Calculated properties

Task: estimate the PBEsol result for rock-salt BaTe [Fm-3m, No. 225].
Answer: bulk modulus 32 GPa
Experimentally, it has a bulk modulus of 29.4 GPa.

Task: estimate the r²SCAN result for rutile-type OsO2 ((001) plane strained biaxially by +3%).
Answer: lowest optical phonon at the zone centre (negative if imaginary) 157.4 cm⁻¹

Q: What does GFN1-xTB (tight binding) give for zinc-blende BeSe [F-43m] (-1.2% uniaxial strain along [110])?
A: The volume is 17 Å³ per atom.

Q: What does r²SCAN give for N1 Ti1?
A: The volume is 9 Å³ per atom.
Experimentally, N1 Ti1 (Fm-3m) has a volume of 9.49 Å³/atom (diffraction).

Task: estimate the PBEsol result for IrCuAl2 [P4/mmm].
Answer: volume 13 Å³ per atom

Task: estimate the PBE result for Ta [Im-3m].
Answer: density of states within about 0.2 eV of the Fermi level 1.341 states/eV per atom, mean Fermi velocity 5.917 10⁵ m/s, Drude plasma energy (mean over directions) 8.760 eV and resistivity times mean free path, ρλ (mean over directions) 4.288 10⁻¹⁶ Ω m²
As measured, it has a plasma energy of 6.2 eV.

Q: What does PBEsol give for NiAs-type ScTe [P63/mmc, No. 194]?
A: The elastic constant C13 is 63.91 GPa, the elastic constant C33 is 114.6 GPa, the elastic constant C44 is 68.99 GPa, the Drude plasma energy (mean over directions) is 3.232 eV, the Drude plasma energy (in the basal plane) is 2.959 eV and the Drude plasma energy (along c) is 3.718 eV.

Q: What does PBE give for La1 Ru2 Si2 [I4/mmm, No. 139]?
A: The density of states within about 0.2 eV of the Fermi level is 0.468 states/eV per atom.